| Compound | Symmetry | System | Method | Remark | Result | observed |
|---|---|---|---|---|---|---|
| diamond cubic silicon | Fd-3m | - | HSE | - | calculated energy band gap 1.21 eV | band gap = 1.11 eV (diamond, 298 K) |
| ScGa3In4N8 | Pm | - | GGA-PBE | - | hole effective mass (harmonic mean over directions) 0.280 m_e | - |
| tantalum pentoxide (Ta2O5) | Cmmm | -2% uniaxial strain along [010] | PET-OMAD-S (machine-learned potential) | - | volume 13.7 A^3/atom | unstrained Ta2O5 (Pmmm): volume = 12.73 Å³/atom (diffraction) |
| zinc blende aluminum arsenide | - | -3% biaxial strain in the (001) plane, other dimensions held | GLLB-SC | - | calculated minimum direct band gap 3.414 eV | unstrained AlAs (F-43m): smallest direct gap = 3.0 eV (298 K) |
| AuTe2I | Pmma | -3% biaxial strain in the (010) plane | PBE+D3(BJ) | - | volume 29.5 A^3/atom | unstrained AuTe2I (Pmma): volume = 30.24 Å³/atom (diffraction) |
| Zn3Hg5S4Se4 | Cm | - | HSE06+D3(BJ) | - | calculated energy band gap 0.65 eV | - |
| cubic zirconium nitride | - | - | DFT-LDA | - | near-Fermi-level density of states (DOS, window half-width ≈ 0.2 eV) 0.319 states/eV per atom; mean carrier speed at the Fermi energy 10.52 10⁵ m/s; G_VRH 170.6 GPa; Young's modulus (Voigt–Reuss–Hill average) 426.9 GPa; elastic constant C11 628.5 GPa; elastic constant C12 114.5 GPa | shear modulus = 160 GPa, Young's modulus = 495 GPa (fcc), C11 = 471 GPa (rock salt), C12 = 88 GPa (rock salt) |
| fluorite-type Sn2Pt | - | -1.6% biaxial strain in the (001) plane | PET-OMat-S (machine-learned potential) | without LO-TO splitting | top zone-centre optical mode 139 cm^-1 | - |